Simulation summary

Co2MgO4 in Pmmn, no. 59 / LDA (remark: doubtful) / orientationally averaged effective hole mass (harmonic average): 2.997 m_e
Pt2PdNiSi4 in Pm / PBE / N(E) within ~0.2 eV of EF: 0.260 states/eV per atom
ordered Al0.5Ga1.5O3 in R3, no. 146, -1.5% biaxial strain in the (0001) plane / PBE / lowest optical phonon frequency at Γ (imaginary shown as negative): 161.3 cm^-1 / orientationally averaged electronic relative permittivity εr,∞: 4.047 / static refractive index n(0) averaged over directions: 2.012 / double refraction (ne − no): -0.008
BiLiBr4 in R-3m, no. 166 / PBE+D3(BJ) / formation energy from the elements: -0.93 eV per atom
ordered In0.625Ga0.375Se0.625S0.375 in Pm, no. 6, +1% biaxial strain in the (001) plane / PBE+D3(BJ) / orientationally averaged effective hole mass (harmonic average): 0.158 m_e / total energy per atom referenced to zero strain: 1.364 meV per atom / mean biaxial stress (tension positive): 0.870 GPa
Al2Ga2N2AsP in P2, no. 3, +1.5% biaxial strain in the (001) plane / r2SCAN (remark: doubtful) / N(E) within ~0.2 eV of EF: 0.065 states/eV per atom
Ta6CN2 in C2/m, no. 12, +2.4% biaxial strain in the (001) plane, other dimensions held / PET-OMat-S (machine-learned potential) / total energy per atom referenced to zero strain: 25.11 meV per atom / mean biaxial stress (tension positive): 11.52 GPa
VZrSiGe in Pmm2, no. 25 / LDA / cell volume per atom: 15.6 A^3/atom
Mo3Ti3C2O4 in P-3m1, no. 164 / PBEsol / bulk modulus: 270 GPa
MnS in R-3m / PBEsol / a: 3.579 Å / lattice parameter c: 8.652 Å / density ρ: 4.515 g/cc / average distance from each atom to its closest neighbor: 2.520 Å / shortest bond length from Mn to its first coordination sphere: 2.520 Å / maximum first-shell bond length around manganese: 2.520 Å [lab value: MnS (α, Fm-3m): density = 3.99 g/cm³ (pycnometry)]
VW3S7Se in P3m1, no. 156 / PBE+D3(BJ) / net spin moment: 0.06 μB/atom
KTlTeCl6 in P42/mmc / LDA / computed energy gap: 2.12 eV
CdRbF3 in Pm-3m, no. 221, on the lattice of CsCdF3 / LDA / lowest optical phonon frequency at Γ (imaginary shown as negative): 51.06 cm^-1
CoTa2 in I4/mcm, no. 140, +2% biaxial strain in the (001) plane / SevenNet-l3i5 (machine-learned potential) / total energy per atom referenced to zero strain: 10.52 meV per atom / mean biaxial stress (tension positive): 5.373 GPa
BiSn3Sb5Te12, isolated sheet / r2SCAN / electron affinity (EA): 4.20 eV
AuCuO2 in P-3m1, no. 164 / MACE-MPA-0 (machine-learned potential) / lowest optical phonon frequency at Γ (imaginary shown as negative): -50.93 cm^-1
YAlO3 in Imma, -2.25% uniaxial strain along [100], other dimensions held / GLLB-SC (remark: doubtful) / orientationally averaged effective hole mass (harmonic average): 1.061 m_e
CoSi2 in P-3m1, no. 164 / PBEsol / cell volume per atom: 11.9 A^3/atom [lab value: CoSi2 (Fm-3m): volume = 12.87 Å³/atom (diffraction)]
Co3SeSn2Te in R3m, no. 160 / PBEsol / computed energy gap: 0.00 eV
TaVSe5 in Pm, at 2 GPa / PBEsol / cell volume per atom: 24.9 A^3/atom
ordered Ge0.5Sn0.5O2 in P-421m, no. 113 / PBEsol (remark: doubtful) / orientationally averaged electronic relative permittivity εr,∞: 4.618 / static refractive index n(0) averaged over directions: 2.149
Tm6Co6Sb17 in I-43m / PBE / a: 11.12 Å
Al2YLaO6 in R32, no. 155, +1.5% biaxial strain in the (10-10) plane, other dimensions held / PBE (remark: doubtful: the cells may differ in a second way, such as a distortion that only some of them made, so their differences needn't come from the stated change) / average distance from each atom to its closest neighbor: 2.016 Å / shortest bond length from La to its first coordination sphere: 2.407 Å / maximum first-shell bond length around lanthanum: 2.487 Å
MnLi2F6 in P-3m1, no. 164, -2% biaxial strain in the (0001) plane / PBEsol / net spin moment: 0.33 μB/atom